DD-r²SCANH with spin-orbit coupling gives CdZn2S3 (Cmc21) a calculated bandgap of 3.5 eV.
HSE06+D3 predicts that ZrS3 (zirconium trisulphide) (P21/m) has a net magnetic moment μ of 0.0 Bohr magnetons per atom.
r2SCAN gives CaPd5 (P6/mmm) a shear modulus G of 53 GPa and a Young's modulus (Y) of 139 GPa.
r2SCAN gives a (001)-oriented surface of DyMnOs (Imma) a specific surface energy of 1.8 J m-2.
r2SCAN gives TlAuO2 (R-3m) an average volume per atom of 16 Å3/atom.
r2SCAN predicts that MgAl10O16 (R3m) has an enthalpy of formation of -3.3 eV atom⁻¹.
HSE06 predicts that DyWB4 (Pbam) (remark: without spin-orbit coupling) has a HSE06 hole complexity factor of 5.3, a HSE06 hole effective mass along the lightest direction of 0.15 mₑ, a mh* in the heaviest direction (HSE06) of 1.91 mₑ, a smallest HSE06 direct gap between the top two valence bands near the band edge of 0.00 eV, an assured Nv*K* for holes (HSE06) of 5.3 and an assured valence-band density of states effective mass at the HSE06 level of 1.12 mₑ.
PBEsol gives a (100)-oriented surface of Ta8Sn (I4/mmm) a specific surface energy of 2.5 J m-2.
r2SCAN predicts that PuNi3-type YIr3 has a minimum site-exchange energy of two unlike atoms of 2.60 eV.
r²SCAN+rVV10 gives Cs3Pd2Hg7 (I4/mmm) a calculated bandgap of 0.0 eV.
r2SCAN predicts that MgZnSi2As4 (I-4) has a bulk modulus B0 of 71 GPa.
r2SCAN gives Ca2NiIn8 (P4/mmm) an average volume per atom of 24 Å3/atom.
r2SCAN gives a (111)-oriented surface of Co3CdN (Pm-3m) a WF of 4.9 eV.
PBEsol predicts that Ti2TlC MAX phase has a bulk modulus B0 of 138 GPa.
r2SCAN predicts that BaSr3Ti4O12 (P4/mmm) has a net magnetic moment μ of 0.0 Bohr magnetons per atom.
LDA predicts that a (11-23)-oriented surface of SrLaNi8B2 (P6/mmm) (nonmagnetic calculation) has a specific surface energy of 2.0 J m-2.
G₀W₀@r²SCAN predicts that LiInSe2 (Pna21) has a calculated G₀W₀ gap of 3.13 eV. In experiments on it, the band gap is 2.85 eV.
r2SCAN gives a (21-34)-oriented surface of ordered Rb0.5K0.5Cl (R-3m) a specific surface energy of 0.2 J m-2.
HSE06 predicts that Zr3GeO8 (I-42m) (wavelength: 589) has a n(589 nm, HSE06) of 2.08 and a double refraction at 589 nm calculated from HSE06 hybrid-functional bands of 0.067.
r²SCAN+U+rVV10 predicts that a (100)-oriented surface of anatase (titanium(IV) oxide) has a specific surface energy of 1.0 J m-2. In the lab, TiO2 (anatase, I41/amd) shows a mean surface energy of 0.7 J/m².
r²SCAN+rVV10, against HSE06's band edges predicts that interstitial P in SiSeS (P21/c) has a depth of the donor charge transition level from the CBM of 2.53 eV, an acceptor level above the VBM of 2.15 eV and a depth ΔE of the deepest defect level from the closer of Ec and Ev of 1.55 eV.
PBEsol predicts that a (110)-oriented surface of TaMn (Pm-3m) (nonmagnetic calculation) has a specific surface energy of 3.2 J m-2.
r2SCAN predicts that a (021)-oriented surface of Co3B (tricobalt boride) (Pnma) has a WF of 4.8 eV.
r2SCAN gives ScZrCoSi2 (C2/m) (remark: the magnetic order is undecided) a net magnetic moment μ of 0.1 Bohr magnetons per atom.
evGW0 predicts that Al8SbAs7 (F-43m) has a calculated bandgap of 2.0 eV.
r2SCAN gives interstitial He in Zr5NbC5 (C2/m) an interstitial helium binding energy of -2.64 eV, a V(host + one He atom) − V(host) of 3.0 Å³ and a change in total magnetic moment of the cell on adding one He atom of 0.00 μ_B.
HSE06+D3 predicts that Sr2Sn (Pnma) has an average volume per atom of 35 Å3/atom. As measured, it has a volume of 37.94 Å³/atom (diffraction).
r2SCAN predicts that GdHO (gadolinium hydride oxide) (Pnma) has a shear modulus G of 67 GPa and a Young's modulus (Y) of 168 GPa.
r²SCAN+rVV10 predicts that a neutral vacancy on the silver sublattice (V_{Ag}) in AgZnGaS3 (Cm) (in the silver-rich limit) has an energy of formation of 0.8 eV.
r2SCAN predicts that HgV4O10 (C2/m) has a shear modulus G of 34 GPa and a Young's modulus (Y) of 87 GPa.
r²SCAN+rVV10 predicts that Ga11TiSe30 (P1) has a net magnetic moment μ of 0.0 Bohr magnetons per atom.
r2SCAN gives a (010)-oriented surface of ZrFeIr (Imma) a WF of 4.2 eV.